Calculated properties

[DFT (r2SCAN)] CuCo3(PO4)4 (Pm, #6): calculated direct band gap = 0.41 eV
[r²SCAN+U] SnVO4 (Cmmm, #65): calculated direct band gap = 1.27 eV, calculated band gap with SOC = 1.16 eV
[DFT (r2SCAN)] Cd4SiS6 (Cc, #9): calculated direct band gap = 1.97 eV [observed: band gap = 2.75 eV (monoclinic)]
[DFT (r2SCAN)] B-Gd2O3: calculated direct band gap = 4.02 eV [observed: optical gap = 5.1 eV (roughly, at an unstated temperature, by electron energy-loss spectroscopy, on a thinned polycrystal)]
[DFT (r2SCAN)] BaAgSeF (P4/nmm, #129): calculated direct band gap = 1.75 eV
[DFT (r2SCAN)] Ba3Zr2O7 (I4/mmm): calculated direct band gap = 3.83 eV
[hybrid DFT (HSE06)] Ti0.744Zr0.256S2 (P-3m1, #164), substitutionally disordered alloy: calculated direct band gap = 1.45 eV, calculated band-gap bowing = -0.25 eV
[DFT (r2SCAN)] 4H-AlN: calculated direct band gap = 4.86 eV [observed: AlN (4H, P63mc): band gap = 5.9 eV (film, 298 K, approximate value, epitaxial layer on 4H-SiC, reflectance spectra)]
[r²SCAN+U] alpha-NiMoO4 (C2/m): calculated direct band gap = 3.20 eV [observed: smallest direct gap = 2.99 eV (single crystal, 295 K, optical absorption)]
[r²SCAN+U] Ba2VF6 (P21/c, #14): calculated direct band gap = 2.99 eV
[DFT (r2SCAN)] La6Ti3S14 (P3, #143): calculated direct band gap = 0.45 eV
[DFT (r2SCAN)] ZrO2 (Pca21): calculated direct band gap = 4.52 eV [observed: ZrO2 (monoclinic, P21/c): smallest direct gap = 5.3 eV (electron energy loss spectroscopy)]
[hybrid DFT (HSE06)] La0.762Nd0.238AlO3 (Pm-3m, #221), substitutionally disordered alloy (remark: 4f levels left out): calculated direct band gap = 5.06 eV, calculated band-gap bowing = -0.71 eV
[r²SCAN+rVV10] C16H6Cu2N16 (P21/c, #14): calculated direct band gap = 1.34 eV
[hybrid DFT (HSE06)] Ag3As0.25P0.75O4 (P-43n, #218), substitutionally disordered alloy (remark: The cell didn't keep the structure that is given, since the atoms of one kind of site moved 0.28 Å together, so its values are those of a distorted form): calculated direct band gap = 2.02 eV
[DFT (r2SCAN)] Nb2P4O15 (P21, #4): calculated direct band gap = 4.12 eV
[DFT (r2SCAN)] β-Ca3Al2N4: calculated direct band gap = 2.96 eV
[r²SCAN+rVV10] Ac2GeI2 (R-3m, #166): calculated direct band gap = 0.68 eV, calculated band gap with SOC = 0.59 eV
[DFT (r2SCAN)] B1 CrN: calculated direct band gap = 0.65 eV
[r²SCAN+U] ZrVO4 (P2/c, #13): calculated direct band gap = 1.43 eV
[r²SCAN+rVV10] Y2NBr3 (C2/m, #12): calculated direct band gap = 2.53 eV
[r²SCAN+rVV10] Sc2Se3 (P-3m1, #164): calculated direct band gap = 2.17 eV [observed: Sc2Se3 (Fddd): band gap = 2.13 eV]
[DFT (r2SCAN)] Na2Se3 (Pnma): calculated direct band gap = 0.96 eV
[DFT (r2SCAN)] La3NiInS7 (P63): calculated direct band gap = 1.75 eV